Q: What does PBE give for Ca2BiO2(AsO4) in Cmc21?
A: The heat of formation is -2.1 eV/atom.

Task: estimate the r2SCAN result for LiMgTi4Pd4 in P4/mmm.
Answer: volume 15 Å^3/atom

Q: What does HSEsol give for CuScSe2 in P3m1, #156?
A: The volume is 20 Å^3/atom.

Q: What does r²SCAN+rVV10 give for K2LiAsS4 in I-42m, #121?
A: The heat of formation is -1.0 eV/atom.

Q: What does r2SCAN give for CoFeVO4 in Cm, #8?
A: The largest atom-resolved magnetic moment is 3.70 μ_B, the saturation magnetic polarisation Js is 0.00 T and the magnetic energy difference ΔE = E_other − EFM (lowest-energy other order) is -156 meV per magnetic atom.

Q: What does r2SCAN give for LiPdF4 in I41md, #109?
A: The heat of formation is -2.1 eV/atom.

Q: What does r²SCAN+D4 give for (CNBr)(CNCl) in Pmmn, #59?
A: The net magnetic moment μ is 0.0 Bohr magnetons per atom.

Q: What does r2SCAN give for CsVO2F2 in Amm2, #38?
A: The volume is 16 Å^3/atom.

Q: What does HSE06 give for K3P in P63/mmc?
A: The theoretical band gap is 0.9 eV.

Q: What does r2SCAN give for quaternary Heusler VMnCoAl?
A: The volume is 12 Å^3/atom.

Q: What does r²SCAN+rVV10 give for ThSeS in Pnma (remark: without LO-TO splitting)?
A: The maximum zone-center phonon frequency (no LO-TO splitting) is 310 cm⁻¹.

Task: estimate the r2SCAN result for EuAuAs in P63/mmc.
Answer: heat of formation -1.1 eV/atom

Task: estimate the HSE06 result for Ba3BiCl3 in Pm-3m, #221.
Answer: theoretical smallest direct band-gap energy Eg,dir 1.55 eV

Task: estimate the r²SCANh result for TlInS2 in P3121, #152.
Answer: theoretical smallest direct band-gap energy Eg,dir 2.60 eV, D_calc 5.33 g/cc and energy relative to competing phases 108 meV atom⁻¹
Experimentally, TlInS2 (monoclinic layered, C2/c) has a smallest direct gap of 2.28 eV (300 K, optical measurements).

Q: What does PBE give for Bi2GeO4F2 in I4/mmm, #139?
A: The D_calc is 8.02 g/cc and the cohesive energy per atom is 4.20 eV/atom.

Q: What does PBEsol+DMFT at 600 K give for Sr3CaV4O12 in I4/mmm, #139 (double counting: following, kelvin: 600)?
A: The magnetic-ion contribution to the states at the poorer edge of the DMFT gap (0 if there is no gap or a wide band sets it) is 0.0 %.

Q: What does PBE give for YbPt in P63/mmc, #194?
A: The D_calc is 12.82 g/cc, the energy relative to competing phases is 29 meV atom⁻¹, the cohesive energy per atom is 4.62 eV/atom and the density of states at the Fermi level is 2.03 per eV per atom.

Q: What does r2SCAN give for BaPtO3 in P63mc?
A: The heat of formation is -1.7 eV/atom.

Task: estimate the r2SCAN result for LaPd2Ga3 in P6/mmm, #191.
Answer: D_calc 8.42 g/cc and density of states at the Fermi level 0.39 per eV per atom

Task: estimate the r2SCAN result for Fe2Si in Cmcm, #63.
Answer: volume 12 Å^3/atom

Q: What does r2SCAN give for YRuO3 in Cmcm?
A: The volume is 11 Å^3/atom.

Task: estimate the r2SCAN result for Ba2Mn2CuGaP4 in P42/nmc.
Answer: heat of formation -0.9 eV/atom

Task: estimate the HSE06 result for LuBiO3 in Pna21, #33.
Answer: theoretical smallest direct band-gap energy Eg,dir 4.47 eV

Q: What does r²SCAN+rVV10 give for Cs2CuO3 in C2/c, #15?
A: The largest atom-resolved magnetic moment is 0.92 μ_B and the saturation magnetic polarisation Js is 0.25 T.